Computed values

compound, symmetry, theory, result, lab value
BaNiO2, Cmcm, DFT-LDA, average volume per atom 15 Å^3/atom, volume = 15.58 Å³/atom (diffraction)
YLuTaAsO8, I-4m2, TASK, hole effective mass (harmonic mean over directions) 4.404 m_0, -
InBi, F-43m, r2SCAN meta-GGA, D(E) averaged from about 0.4 eV below to about 0.4 eV above E_F 0.090 states/eV per atom, -
TaHfSi2P2, P4mm, DFT (PBEsol), lowest optical phonon frequency at Γ (imaginary shown as negative) 99.56 1/cm, -